Computed values

[vdW-DF-cx] AlB2-type holmium diboride: cell parameter a = 3.271 Å, c-axis length = 3.809 Å; vs observed: a = 3.281, c = 3.811 Å (hexagonal)
[AM05] cerussite (PbCO3) in Pnma: V/N = 13.6 Å³ per atom; vs observed: volume = 13.54 Å³/atom (diffraction)